Computed values

| crystal | space group | functional | result | experiment |
|---|---|---|---|---|
| monoclinic CsH₂PO₄ | P2₁/m | DFT (PBE) | theoretical density 3.107 g/cm3; nearest-neighbor distance averaged over all atoms 1.486 Å; a 4.954 Å; unit-cell parameter b 6.452 Å; lattice parameter c 7.997 Å; β (conventional cell) 106.0 deg | density = 3.2 g/cm³ (monoclinic), a = 7.912, b = 6.383, c = 4.88 Å (X-ray diffraction, on the paper's own axes) |
| Hf4S4Te3Se | Cm | PBE+D3(BJ) | theoretical density 7.062 g/cm3; nearest-neighbor distance averaged over all atoms 2.620 Å; a 12.84 Å; unit-cell parameter b 7.445 Å; lattice parameter c 8.770 Å; β (conventional cell) 133.0 deg | - |
| In8Ga2PNAs8 | C2 | DFT (PBEsol) | theoretical density 5.609 g/cm3; nearest-neighbor distance averaged over all atoms 2.470 Å; a 5.870 Å; unit-cell parameter b 29.25 Å; lattice parameter c 5.871 Å; β (conventional cell) 90.31 deg | - |
| BaSrLaRuO₆ | R3 | DFT (PBEsol) | theoretical density 6.208 g/cm3; nearest-neighbor distance averaged over all atoms 2.128 Å; a 6.036 Å; lattice parameter c 14.27 Å; average bond length from Ba to its 12 closest atoms 3.008 Å; average bond length from Sr to its 12 closest atoms 2.992 Å | - |
| GeSc2S4 | I-4m2 | DFT (LDA) | theoretical density 3.571 g/cm3; nearest-neighbor distance averaged over all atoms 2.514 Å; a 5.140 Å; lattice parameter c 10.24 Å; average bond length from S to its 4 closest atoms 2.561 Å | - |
| In4PSb3 | Amm2 | DFT (PBEsol) | theoretical density 5.515 g/cm3; nearest-neighbor distance averaged over all atoms 2.691 Å; a 4.494 Å; unit-cell parameter b 9.003 Å; lattice parameter c 12.73 Å; average bond length from In to its 4 closest atoms 2.758 Å | - |
| ZnCdNi₄O₈ | F4̄3m | DFT (PBEsol) | theoretical density 6.278 g/cm3; nearest-neighbor distance averaged over all atoms 1.952 Å; a 8.301 Å; average bond length from Zn to its 4 closest atoms 1.997 Å; average bond length from Cd to its 4 closest atoms 2.096 Å | - |
| ScTaPbGe₃ | C2 | DFT (PBE) | theoretical density 9.369 g/cm3; nearest-neighbor distance averaged over all atoms 2.782 Å; a 5.400 Å; unit-cell parameter b 9.147 Å; lattice parameter c 5.354 Å; β (conventional cell) 119.2 deg | - |
| HgIn₂S₄ | Fd3̄m | DFT (PBE) | theoretical density 5.489 g/cm3; nearest-neighbor distance averaged over all atoms 2.611 Å; a 11.06 Å; average bond length from Hg to its 4 closest atoms 2.594 Å | density = 5.79 g/cm³ (spinel), a = 10.812 Å |
| ordered Ta₂.₅Nb₀.₅Sb | P4̄m2 | DFT (r2SCAN) | theoretical density 14.04 g/cm3; nearest-neighbor distance averaged over all atoms 2.713 Å; a 5.280 Å; lattice parameter c 5.266 Å; average bond length from Nb to its 14 closest atoms 3.067 Å; average bond length from Ta to its 14 closest atoms 3.065 Å | - |
| Al₅GaAs₄Sb₂ | P1 | DFT (PBE) | theoretical density 4.035 g/cm3; nearest-neighbor distance averaged over all atoms 2.517 Å; a 7.220 Å; unit-cell parameter b 7.224 Å; lattice parameter c 7.224 Å; average bond length from Ga to its 4 closest atoms 2.559 Å | - |
| Sr2HfZrS5O | Cm | DFT (LDA) | theoretical density 4.989 g/cm3; nearest-neighbor distance averaged over all atoms 2.410 Å; a 8.716 Å; unit-cell parameter b 9.930 Å; lattice parameter c 6.465 Å; β (conventional cell) 132.4 deg | - |